First-principles data

Y2SnTe4 (Cm), under 1 GPa / DFT-PBEsol / calculated direct gap Eg,dir 0.502 eV
Al2SiSe (I-42d), under 4 GPa / GW (G0W0 from HSE06) / calculated direct gap Eg,dir 2.099 eV
phenanthrene (C14H10), under 1.5 GPa / non-SCC DFTB+LJ (tight binding) / calculated direct gap Eg,dir 3.342 eV
Lu2OS2 (P21/c) / DFT-HSE06 / calculated direct gap Eg,dir 3.924 eV
FePb2C6P6 (P-3) / HISS / calculated direct gap Eg,dir 1.958 eV
Ag2CdSnTeS2Se (Cm), uniaxial strain ∥ [010]: -1.2% / SCAN0 / calculated direct gap Eg,dir 1.537 eV
chalcopyrite ZnSiAs2 (I-42d), -2.4% (110) biaxial strain / PBEsol+D3(BJ) / calculated direct gap Eg,dir 0.929 eV; vs observed: unstrained ZnSiAs2 (chalcopyrite, I-42d): smallest direct gap 2.12 eV (300 K, A transition, pseudodirect material)
AgC2N3 (Cmcm), +2% strain along [001], no Poisson relaxation / DFT-HSE06 / calculated direct gap Eg,dir 4.434 eV
Rb3VTe4 (I-43m) / GW (G0W0 from r²SCAN) / calculated direct gap Eg,dir 2.267 eV
BaSrSbI (R3m) / TASK / calculated direct gap Eg,dir 2.449 eV
Ag2ZnGa2S5 (Cm), -1.5% (001) biaxial strain, out-of-plane dimension fixed / PBEsol+D3(BJ) / calculated direct gap Eg,dir 0.579 eV
BaCd2P2 (P-3m1), -3% (11-20) biaxial strain / DFT-r2SCAN / calculated direct gap Eg,dir 1.185 eV; vs observed: unstrained BaCd2P2 (P-3m1): band gap 1.46 eV (powder, photoluminescence)
orthorhombic-II HfO2, uniaxial strain ∥ [010]: +2% / DFT-r2SCAN / calculated direct gap Eg,dir 4.171 eV; vs observed: unstrained HfO2 (phase not stated): smallest direct gap 5.9 eV
GaS2 (P-1) / HSE06+D3 / calculated direct gap Eg,dir 2.160 eV / isotropic shear modulus μ (Hill approximation) 12.53 GPa / aggregate Young's modulus Y (VRH) 31.03 GPa / ν (Hill average) 0.238
Ba3In2As2P2 (Cm), +1.5% biaxial strain in the (001) plane, other dimensions held / DFT-PBEsol (remark: doubtful: the gap is so narrow that the bands may be crossed or inverted) / calculated direct gap Eg,dir 0.289 eV
Al3Cu3SeS5 (P31m) / r²SCAN+D3(BJ) / calculated direct gap Eg,dir 1.592 eV